r2SCAN+rVV10 gives Cs<sub>2</sub>Hg<sub>2</sub>TeS<sub>2</sub> in #38 a formation energy of -0.73 eV/atom.
r2SCAN+rVV10 predicts that TiWO<sub>5</sub> in #2 has a volume of 11.1 Å³/atom.
r2SCAN+U predicts that Fe<sub>21</sub>Ga<sub>9</sub>O<sub>40</sub> in #5 (remark: the magnetic order is undecided) has a largest atomic moment of 4.00 μB, a magnetisation of 1.33 T and a lead of parallel spins over the best other order of -29 meV per magnetic atom. Experiment gives Ga0.9Fe2.1O4 (Fd-3m) a saturation moment per atom of 0.4371 μB (nanostructure, 4.2 K, magnetometry extrapolated to infinite field).
DFT (r2SCAN) predicts that Fe<sub>3</sub>Ga in #223 has a largest atomic moment of 2.70 μB, a magnetisation of 1.79 T, a size of the spin polarisation at Fermi level of 29 % and a lead of parallel spins over the best other order of 166.4 meV per magnetic atom. In experiments on Fe3Ga (Fm-3m), the ordered moment is 1.7 μB (for Fe).
DFT (r2SCAN) gives a (112)-oriented sodium beryllate surface in #122 (remark: may be polar) a surface energy of 0.41 J/m2.
DFT (r2SCAN) predicts that MnRu<sub>3</sub>Si<sub>4</sub> in #4 has a bulk modulus of 205 GPa.
r2SCAN+rVV10 predicts that AuGeNbO5 in P21/c has a density of 6.94 g/cm³, an energy above competing phases of 80 meV/atom and a cohesive energy of 5.55 eV/atom.
r2SCAN+rVV10 gives Zn<sub>2</sub>PdIrS<sub>5</sub> in #2 a formation energy of -0.57 eV/atom.
DFT (r2SCAN) gives BaSnRuO5 in Pbam a volume of 14.3 Å³/atom.
r2SCAN+rVV10 predicts that LaBi<sub>3</sub>O<sub>6</sub> in #8 (no spin) has a density of 8.08 g/cm³ and a cohesive energy of 4.86 eV/atom.
r2SCAN+rVV10 gives a (311)-oriented Ca<sub>2</sub>SnS<sub>4</sub> surface in #227 a surface energy of 0.74 J/m2.
the Wannier-Mott model (on r2SCAN's masses and permittivity) gives CaHg<sub>3</sub>As<sub>6</sub>O<sub>18</sub>Br<sub>2</sub> in #1 (remark: by the Wannier-Mott model) a calculated binding energy of the exciton that the optical gap counts of 0.41 eV.
r2SCAN+DMFT at 600 K with a fixed double counting gives Fe5B3 in I4/mcm (double counting: fixed, bands: r2scan, kelvin: 600) a magnetic ions' share of the states at the poorer edge of the gap by DMFT, taken as 0 if there is no gap or a wide band sets it of 0.00 %.
DFT (r2SCAN) predicts that Ta<sub>2</sub>ReSi in #133 has a formation energy of -0.40 eV/atom.
DFT (r2SCAN) predicts that Hf3Zn11 in Immm has a formation energy of -0.21 eV/atom.
DFT (r2SCAN) gives Th<sub>2</sub>HfNbSb<sub>2</sub> in #71 a formation energy of -0.66 eV/atom.
DFT (r2SCAN) predicts that ScInN in #129 has a density of 5.87 g/cm³, a cohesive energy of 5.17 eV/atom and a states at Fermi level of 0.16 per eV per atom.
DFT (r2SCAN) gives Y<sub>2</sub>Zn<sub>2</sub>TaN<sub>5</sub> in #12 a net magnetic moment of 0.00 μB/atom.
hybrid DFT (HSE06) predicts that Cs<sub>2</sub>K<sub>2</sub>LiInSn<sub>3</sub> in #9 has a calculated band gap of 0.93 eV.
DFT (r2SCAN) gives Zr5Al3C2 in P63/mmc a volume of 18.1 Å³/atom.
DFT (r2SCAN) gives Mg<sub>6</sub>CoRu<sub>3</sub> in #155 a formation energy of -0.05 eV/atom.
the RPA on formation and cohesion (on r2SCAN's orbitals) gives Cu2Se in P43212 a formation energy by the RPA of -0.17 eV per atom and a cohesive energy by the RPA of 3.13 eV per atom. In experiments on Cu2Se (phase not stated), the formation enthalpy is -59.4 kJ/mol, or -0.205 eV/atom (298 K) and the cohesive energy is 3.34 eV per atom (heats of formation).
DFT (r2SCAN) gives PtIn4 in R-3m a net magnetic moment of 0.00 μB/atom.
DFT (r2SCAN) gives the (100) surface of MnBe in Pm-3m a surface energy of 2.13 J/m2.